With DFT (r2SCAN), we obtain for a (110)-oriented ordered Hf₀.₅Ti₀.₅N surface (space group P4/mmm) (4.4 Å film) an average DOS within approximately ±0.2 eV of the Fermi level of 0.516 states/eV per atom.

With DFT-PBE, we obtain for a (101̄0)-oriented alpha-titanium surface (space group P6₃/mmc) (7.6 Å film) a surface formation energy of 2.02 J/m2. Experiment gives Ti (P63/mmc) a mean surface energy of 1.7 J/m².

Calculations on ordered W₀.₅Mo₀.₅Si₂ (space group Cmmm) with SevenNet-l3i5 (machine-learned potential) yield an atomic volume of 13.6 Å³ per atom.

With DFT-PBEsol, we obtain for a (010)-oriented ordered Mg₀.₂₅Cd₀.₇₅O surface (space group Amm2) (13.0 Å film) an ionization potential of 5.57 eV.

Calculations on a sheet of 1T-HfSe2 (space group P-3m1) (5 layers) with PBE+D3(BJ) yield an ionization potential of 5.43 eV.

Calculations on substitutional rubidium on the potassium site in KCaCO₃F (space group P6̄m2) (1 in 4) with PBE+D3 yield a theoretical widest DOS gap near the Fermi level EF of 4.467 eV and a theoretical energy separation between the highest filled and lowest empty states of 4.467 eV.

Calculations on TaNbAsP (space group P3m1) with DFT-PBE yield a theoretical E_gap of 0.00 eV.

Calculations on a (110)-oriented B2 CoGa surface (space group Pm3̄m) (6.1 Å film) with DFT-PBE yield a surface formation energy of 1.48 J/m2.

With DFT (LDA), we obtain for a neutral P-on-Al antisite (site 4 of 4) in Al4P3Sb (space group Cm) (32-atom cell, from the pure elements) (remark: doubtful: it includes the strain energy of another functional's geometry) an energy of formation of 2.87 eV.

With DFT (r2SCAN), we obtain for a (100)-oriented In₂GaSb₃ surface (space group Imm2) (9.0 Å film) an average nearest-neighbor distance ⟨dNN⟩ of 2.715 angstrom, a distance between the top and bottom atomic planes of the slab of 7.468 angstrom and a separation of the closest pair of atoms of 2.639 angstrom.

Calculations on ordered Sn₀.₅Ge₀.₅O₂ (space group P2₁/c) with rigid-ion Morse (force field) yield an atomic volume of 10.6 Å³ per atom.

With DFT (r2SCAN), we obtain for a (112̄0)-oriented ZrNbC₂ surface (space group R3̄m) (8.0 Å film) an average nearest-neighbor distance ⟨dNN⟩ of 2.173 angstrom, a distance between the top and bottom atomic planes of the slab of 6.366 angstrom and a separation of the closest pair of atoms of 2.072 angstrom.

With DFT-PBEsol, we obtain for the neutral cadmium self-interstitial in cadmium monoxide (space group Fm3̄m) (32-atom cell, O-rich) an energy of formation of 6.16 eV.

Calculations on In₂AlGaO₆ (space group R3) with MACE-MPA-0 (machine-learned potential) yield an atomic volume of 11.0 Å³ per atom.

Calculations on the neutral oxygen interstitial in cubic rubidium hexaiodoplatinate(IV) (36-atom cell) with hybrid DFT (HSE06) yield a theoretical widest DOS gap near the Fermi level EF of 0.314 eV, a theoretical energy separation between the highest filled and lowest empty states of 0.314 eV, a net spin magnetisation per cell of 2.001 μ_B and a largest local spin magnetic moment μ_spin of 1.324 μ_B. Measurements on undoped Rb2PtI6 (Fm-3m) find a band gap of 1.33 eV (powder).

Calculations on SnPbTe₂ (space group P4/mmm) with DFT-PBE yield a density ρ of 7.065 g/cm³, an average nearest-neighbor distance ⟨dNN⟩ of 3.244 angstrom, an average distance between Sn and its 6 nearest neighbours of 3.244 angstrom and an average distance between Pb and its 6 nearest neighbours of 3.244 angstrom.

With MACE-MPA-0 (machine-learned potential), we obtain for Y₂Sc₄AlInN₈ (space group Fmmm) a Voigt–Reuss–Hill shear modulus of 118.8 GPa, a VRH Young's modulus of 292.7 GPa, a maximum zone-centre phonon frequency ω_max of the modelled cell of 609.2 cm-1 and a mixing enthalpy with respect to Pmmm YSc₂AlN₄ and Pmmm YSc₂InN₄ of -2.356 meV/atom.

With DFT-PBE, we obtain for Cd substituting for Al (site 2 of 2) in InGa3Al2N6 (space group P3m1) (1 in 6) (remark: doubtful: it includes the strain energy of another functional's geometry) a substitutional energy of 5.01 eV.

With DFT-PBE, we obtain for a (010)-oriented NaLaGa₈ surface (space group C2/m) (4.4 Å film) an average DOS within approximately ±0.2 eV of the Fermi level of 0.581 states/eV per atom.

With DFT-PBEsol, we obtain for substitutional beryllium on the aluminum site (next to 1 As and 3 Sb) in ordered AlAs₀.₅Sb₀.₅ (space group R3m) (1 in 14) a theoretical widest DOS gap near the Fermi level EF of 0.478 eV and a theoretical energy separation between the highest filled and lowest empty states of 0.000 eV.

With PBE+D4, we obtain for a neutral I vacancy (2-fold site) in LiAuI4 (space group P21/c) (24-atom cell) a net spin magnetisation per cell of 1 μ_B and a largest local spin magnetic moment μ_spin of 0.344 μ_B.

With PBE+D3(BJ), we obtain for Mo substituting for Nb in VNbSe4 (space group P-6m2) (1 in 4) a substitutional energy of 0.55 eV.

With PBE0@PBE, we obtain for a (100)-oriented HInO₂ surface (space group Pmn2₁) (6.5 Å film) a theoretical E_gap of 4.33 eV. In experiments on HInO2 (Pmn21), the optical gap is 3.7 eV (at an unstated temperature, by diffuse reflectance, on a powder).

With DFT-PBE, we obtain for a (110)-oriented L21 LuCu₂In surface (9.3 Å film) an average DOS within approximately ±0.2 eV of the Fermi level of 0.522 states/eV per atom.